Simulation summary

Calculations on WPO5 (P4/nmm) with PET-OMat-S (machine-learned potential) yield a volume of 12.1 Å³/atom. As measured, WPO5 (Pna21) has a volume of 13.67 Å³/atom (diffraction).
With PET-OMat-S+D3(BJ) (machine-learned potential), we obtain for ordered Bi2Se0.5Te2.5 (P2/m) a volume of 32.8 Å³/atom.
With PBEsol, we obtain for Al2GaScO6 (R3) a volume of 9.5 Å³/atom.
With SevenNet-l3i5 (machine-learned potential), we obtain for GaLiO2 (Pna21) a volume of 11.2 Å³/atom. Experiment gives it a volume of 10.75 Å³/atom (diffraction).
Calculations on bcc K with r²SCAN yield a volume of 76.4 Å³/atom. Experimentally, K (Im-3m) has a volume of 71.77 Å³/atom (66 K, diffraction).
With PBE, we obtain for β-Sn (I41/amd) a volume of 28.2 Å³/atom. When Sn (I41/amd) is measured, the volume is 27.05 Å³/atom (diffraction).
With PBE, we obtain for Al2Y3 (P42/mnm) a volume of 25.9 Å³/atom.
With MACE-MPA-0 (machine-learned potential), we obtain for GaScIn2O6 (R3) a volume of 12.0 Å³/atom.
With MACE-MPA-0 (machine-learned potential), we obtain for hcp Tc a volume of 14.7 Å³/atom. Measurements on Tc (P63/mmc) find a volume of 14.30 Å³/atom (diffraction).
With MACE-MPA-0+D3(BJ) (machine-learned potential), we obtain for ordered Cd0.25Mg0.75O (Amm2) a volume of 13.5 Å³/atom.
Calculations on GaAl4As3Sb2 (R3m) with r²SCAN yield a volume of 25.5 Å³/atom.
With PET-MAD-S 1.6 (machine-learned potential), we obtain for HgCd2STe2 (Imm2) a volume of 31.9 Å³/atom.
Calculations on BiZn (Pbca) with PBEsol yield a volume of 26.3 Å³/atom. As measured, BiZn (P63mc) has a volume of 33.44 Å³/atom (diffraction).
With SevenNet-0+D3(BJ) (machine-learned potential), we obtain for ZnI2 (P42/nmc) a volume of 35.5 Å³/atom.
Calculations on bcc Mo with PBE yield a volume of 15.9 Å³/atom. When Mo (Im-3m) is measured, the volume is 15.57 Å³/atom (diffraction).
Calculations on WHfCN (P3m1) with PET-OMAD-S (machine-learned potential) yield a volume of 11.0 Å³/atom.
With PBE+D4, we obtain for ordered Ga0.2Al0.4In0.4Sb (Cm) a volume of 31.4 Å³/atom.
Calculations on Sn5C4Ge (I-4) with PBE yield a volume of 18.6 Å³/atom.
With rigid-ion Morse (force field), we obtain for ordered Sn0.5Ge0.5O2 (F222) a volume of 11.7 Å³/atom.
Calculations on Al3Ga2ScN6 (Cm) with PET-MAD-S 1.6 (machine-learned potential) yield a volume of 11.4 Å³/atom.
With PBEsol, we obtain for ordered Ge0.5SiSn0.5C (I-4m2) a volume of 15.3 Å³/atom.
Calculations on zircon-type ScPO4 (I41/amd) with PBEsol yield a volume of 10.4 Å³/atom. When ScPO4 (I41/amd) is measured, the volume is 10.50 Å³/atom (diffraction).
With r²SCAN, we obtain for ZrSi2 (Cmcm) a volume of 16.8 Å³/atom. In the lab, it shows a volume of 16.71 Å³/atom (diffraction).
Calculations on Nb4N5 (I4/m) with PET-OMat-S (machine-learned potential) yield a volume of 11.5 Å³/atom. Experimentally, it has a volume of 11.28 Å³/atom (diffraction).